At the HSE06 level, InB5AsSb5 in No. 156 (remark: doubtful: it includes the strain energy of another functional's geometry) shows a heat of formation of 0.28 eV/atom.
At the HSE06 level, InGaAlSb3 in No. 8 (uniaxial strain ε = -3% along [001]) (remark: doubtful: the k-mesh, or the interpolation on it, may be too coarse) shows a calculated E_gap of 0.98 eV.
At the HSE06 level, AgAl3In2Se8 in No. 81 shows a calculated E_gap of 1.67 eV.
At the PET-OMat-S (machine-learned potential) level, Cs3NbSe2Te2 in No. 42 shows a heat of formation of -1.01 eV/atom.
According to PET-MAD-S 1.6 (machine-learned potential), Cd5HgS3Te3 in No. 8 has a mean atomic volume of 30.1 Å^3/atom.
At the LAK level, NiAs-type PtSn in P63/mmc shows a mean atomic volume of 21.2 Å^3/atom. In the lab, it shows a volume of 19.78 Å³/atom (diffraction).
At the r2SCAN level, Ti3NbSi2 in Cmmm shows a D_calc of 5.174 g/cm3, a mean nearest-neighbour distance of 2.585 Å, a lattice parameter a of 4.980 Å, a unit-cell edge length b of 8.722 Å and a cell length c of 8.649 Å.
According to PBEsol, Ta2Mo4C3 in No. 12 (ordered, space group C2/m, 39% unlike pairs) has a D(E) averaged from about 0.2 eV below to about 0.2 eV above EF of 0.433 states/eV per atom and a ΔE relative to the C2/m ordered structure (50% unlike pairs) of 1.205 meV atom⁻¹.